According to r2SCAN, monoclinic lithium metaborate (Cc, No. 9) has a volume per atom of 7.2 Å^3/atom. In the lab, LiBO2 (P21/c) shows a volume of 9.26 Å³/atom (diffraction).